{"compound": "YAlN2", "space_group": "P4/mmm", "method": "PBEsol", "incompressibility [GPa]": 186}
{"compound": "YPb3 intermetallic", "space_group": "No. 221", "method": "PBEsol", "incompressibility [GPa]": 57}
{"compound": "fcc Ca", "method": "r2SCAN", "incompressibility [GPa]": 18, "measured": "bulk modulus 17.2 GPa"}
{"compound": "Li4Ag2ZnSi (lithium silver zinc silicide)", "space_group": "No. 160", "method": "MACE-MPA-0 (machine-learned potential)", "incompressibility [GPa]": 49}
{"compound": "ordered In0.75Ga0.25Sb", "space_group": "No. 215", "method": "LDA", "incompressibility [GPa]": 50}
{"compound": "IrCu3 intermetallic", "space_group": "No. 12", "method": "PET-OMat-S (machine-learned potential)", "incompressibility [GPa]": 182}
{"compound": "IrCo4", "space_group": "I4/mmm", "method": "MACE-MPA-0 (machine-learned potential)", "incompressibility [GPa]": 224}
{"compound": "ordered In0.5Al0.25Ga0.25Sb0.75As0.25", "space_group": "No. 8", "method": "PET-OMat-S (machine-learned potential)", "incompressibility [GPa]": 44}
{"compound": "ordered Na0.25Rb0.75H", "space_group": "No. 47", "method": "PET-OMat-S (machine-learned potential)", "incompressibility [GPa]": 13}
{"compound": "rock-salt NbC", "space_group": "Fm-3m", "method": "PBEsol", "incompressibility [GPa]": 322, "measured": "bulk modulus 300 GPa (ultrasonic)"}
{"compound": "Ge3P4", "space_group": "No. 227", "method": "PET-OMAD-S (machine-learned potential)", "incompressibility [GPa]": 86}
{"compound": "ordered InTe0.5Se0.5", "space_group": "No. 160", "method": "PET-OMAD-S+D3(BJ) (machine-learned potential)", "incompressibility [GPa]": 32}
{"compound": "FeCo3", "space_group": "C2/m", "method": "PET-OMat-S (machine-learned potential)", "incompressibility [GPa]": 176}
{"compound": "LiIn intermetallic", "space_group": "No. 221", "system": "constrained to the LiPb lattice", "method": "revPBE+D3(BJ)", "incompressibility [GPa]": 18, "measured": "unstrained LiIn (Fd-3m): bulk modulus 47 GPa"}
{"compound": "β-tin Ge", "method": "PBE", "incompressibility [GPa]": 65, "measured": "Ge (diamond, Fd-3m): bulk modulus 75 GPa (300 K)"}
{"compound": "rock-salt HfN", "space_group": "Fm-3m", "method": "r2SCAN", "incompressibility [GPa]": 292, "measured": "bulk modulus 260 GPa"}
{"compound": "Cd2HgSeTe2", "space_group": "No. 119", "method": "PBEsol+D3(BJ)", "incompressibility [GPa]": 52}
{"compound": "Pb2CGe", "space_group": "R3m", "method": "PET-OMAD-S (machine-learned potential)", "incompressibility [GPa]": 51}
{"compound": "C15 Pt2Sr", "method": "PBEsol", "incompressibility [GPa]": 137}
{"compound": "Sb2Te3", "space_group": "No. 62", "method": "MACE-MPA-0+D3(BJ) (machine-learned potential)", "incompressibility [GPa]": 24, "measured": "Sb2Te3 (alpha, rhombohedral, R-3m): bulk modulus 36.1 GPa (powder, equation of state from earlier experiments)"}
{"compound": "Br2Cl4Rb2Ti", "space_group": "No. 44", "method": "PET-OMAD-S (machine-learned potential)", "incompressibility [GPa]": 13}
{"compound": "YAlO3 (yttrium aluminum oxide)", "space_group": "No. 146", "method": "MACE-MPA-0 (machine-learned potential)", "incompressibility [GPa]": 151, "measured": "YAlO3 (Pnma): bulk modulus 204 GPa (room-temperature measured value quoted from Poirier)"}
{"compound": "CaSc2Si2 (calcium scandium silicide)", "space_group": "No. 99", "method": "PET-OMAD-S (machine-learned potential)", "incompressibility [GPa]": 38}
{"compound": "ordered PbHf0.5Ti0.5O3", "space_group": "No. 44", "method": "MACE-MPA-0 (machine-learned potential)", "incompressibility [GPa]": 116}